Ba3Cu4Sb4 (P-1), Au substituting for Cu (3-fold site), 1 in 12 by vdW-DF2 -> DOS near E_F (about ±0.4 eV) 0.262 states/eV per atom
HfTi2C2 (R-3m), (11-20) surface, 6.3 Å film by r²SCAN+SOC -> DOS near E_F (about ±0.2 eV) 0.771 states/eV per atom
tetragonal CsAgCdTe2 (cesium silver cadmium telluride) (No. 119), (100) face, 4.6 Å slab by r2SCAN -> VBM depth below vacuum 4.55 eV
monoclinic YWN3 (yttrium tungsten nitride) (No. 12) by SevenNet-0 (machine-learned potential) (remark: doubtful: it relaxed to a cell whose proportions differ from the given one's by over 8%) -> K_0 118 GPa
pseudowollastonite-type SrSiO3, Lu incorporated on the Sr sublattice (Lu_Sr) (site 2 of 2), 1 out of 6 by PBEsol -> substitution energy 2.06 eV
trigonal NiSiP2 (No. 156), (11-20) face, 8.6 Å slab by HSE06 -> WF 5.20 eV
triclinic Ba-Sr-Ca compound Ba5Sr4Ca4 (No. 2) by r²SCAN+D4 -> DOS near E_F (about ±0.4 eV) 1.343 states/eV per atom
orthorhombic Sc2SbSe (No. 59), (001) face, 13.8 Å slab by PET-MAD-S 1.6 (machine-learned potential) -> surface energy σ 1.09 J/m^2
monoclinic BaCoSeSO8 (No. 8) by HSE06 -> theoretical band-gap energy 4.61 eV
Ca2PdAu (Fm-3m), (110) surface, 10.0 Å film by r²SCAN+SOC -> surface energy σ 0.72 J/m^2
monoclinic ordered Hf2.5Ti0.5CN2 (No. 12), Zr incorporated on the Hf sublattice (Zr_Hf) (site 2 of 3), dopant: Zr, 20% by PBEsol -> DOS near E_F (about ±0.4 eV) 0.281 states/eV per atom
triclinic Ba6PtAs2 (barium platinum arsenide) (No. 2), Pd incorporated on the Pt sublattice (Pd_Pt), 1 out of 4 by vdW-DF2 -> DOS near E_F (about ±0.4 eV) 0.759 states/eV per atom
MnZn2N3 (Cmc21), (110) surface, 9.4 Å film by HSE06 (remark: not the ground state) -> VBM depth below vacuum 5.14 eV
cubic ordered RbMg0.5Cd0.5F3 (No. 225), Cu incorporated on the Cd sublattice (Cu_Cd), 1 out of 4 by HSE06 -> unit-cell parameter a 8.446 Å, mean dopant-site bond length (CN = 6) 2.091 Å, change in average atomic volume -2.010 %
LaIrAl3 (I4mm), (100) surface, 8.6 Å film by PBEsol -> WF 3.88 eV
monoclinic TaNb2MoS8 (tantalum niobium molybdenum sulfide) (No. 8), neutral Ta-on-Nb antisite (Ta_Nb) (site 1 of 2), 24-atom supercell by rVV10 -> DOS near E_F (about ±0.4 eV) 0.601 states/eV per atom
monoclinic AgAu3Sb4Te4 (No. 8) by PET-OMat-S (machine-learned potential) (remark: doubtful: it relaxed to a cell whose proportions differ from the given one's by over 8%) -> Voigt–Reuss–Hill shear modulus 14.60 GPa, E_Hill 36.52 GPa, maximum zone-centre phonon frequency ω_max of the modelled cell 173.0 cm⁻¹, mixing energy relative to AgSbTe and AuSbTe in the C2/m structure 2.184 meV per atom, ν_H 0.251, v_L (polycrystal) 2.327 km s⁻¹
tetragonal MgAg2SiS4 (No. 121) by PET-MAD-S 1.6+D3(BJ) (machine-learned potential) -> Voigt–Reuss–Hill shear modulus 14.66 GPa, E_Hill 40.80 GPa, elastic stiffness coefficient c11 74.18 GPa, elastic stiffness coefficient c12 56.96 GPa, elastic stiffness coefficient c13 54.20 GPa, elastic stiffness coefficient c33 85.29 GPa
orthorhombic ordered In0.8Al0.2P0.2Sb0.8 (No. 44), (100) face, 6.7 Å slab by r²SCAN+SOC -> VBM depth below vacuum 4.97 eV
orthorhombic TiMnSb (titanium manganese antimonide) (No. 62), (010) face, 7.6 Å slab by r2SCAN (remark: doubtful) -> WF 4.07 eV
monoclinic In5NAsP2Sb (No. 6) by PET-OMAD-S (machine-learned potential) -> v_L (polycrystal) 4.053 km s⁻¹, aggregate shear-wave velocity V_S 2.020 km s⁻¹, θ_D^el 229.5 K
cubic Mn-Al compound MnAl (No. 221), (110) face, 10.3 Å slab by r²SCAN+rVV10 -> DOS near E_F (about ±0.2 eV) 0.513 states/eV per atom, spin polarisation near the Fermi level -28.96 %, largest atomic spin magnetic moment 3.857 μB
cubic Fr2TaCl6 (francium tantalum chloride) (No. 225) by BLYP -> DOS near E_F (about ±0.2 eV) 1.329 states/eV per atom
MnAu6Ag2 (C2/m) by SOGGA (remark: doubtful: it includes the strain energy of another functional's geometry) -> enthalpy of formation -0.05 eV per atom
cubic Ti-Rh-Cu-Sn compound TiRhCuSn (No. 216), neutral Ti-on-Cu antisite (Ti_Cu), vs. pure elements, 32 atoms/cell by PET-OMat-S (machine-learned potential) -> formation energy E_f -0.50 eV
orthorhombic CdHg2S2Se (No. 36), (010) face, 3.6 Å slab by HSE06 -> theoretical direct band gap 2.017 eV
rhombohedral In4Ga3P2As5 (No. 160), neutral In vacancy (V_In) (site 2 of 4), vs. pure elements, 42 atoms/cell by PET-OMat-S (machine-learned potential) -> formation energy E_f 2.65 eV
hexagonal Ti-In compound Ti5In (No. 189), (10-10) face, 13.1 Å slab by r²SCAN+SOC -> WF 3.08 eV
SrAg2TeS (Cmcm) by PBEsol -> enthalpy of formation -0.74 eV per atom
tetragonal W-Ir-Rh compound W2IrRh (No. 139) by r²SCAN+D3(BJ)+SOC -> DOS near E_F (about ±0.4 eV) 0.454 states/eV per atom
θ-MnN (No. 139) by r2SCAN -> unit-cell parameter a 2.973 Å, lattice parameter c 4.165 Å [expt.: a = 2.994, c = 4.175 Å (synchrotron powder X-ray diffraction)]
hexagonal Pt-Ag compound Pt2Ag7 (No. 189) by PET-OMAD-S (machine-learned potential) -> elastic stiffness coefficient c44 16.83 GPa, maximum zone-centre phonon frequency ω_max of the modelled cell 179.7 cm⁻¹, ν_H 0.391, v_L (polycrystal) 3.749 km s⁻¹, aggregate shear-wave velocity V_S 1.588 km s⁻¹, θ_D^el 210.7 K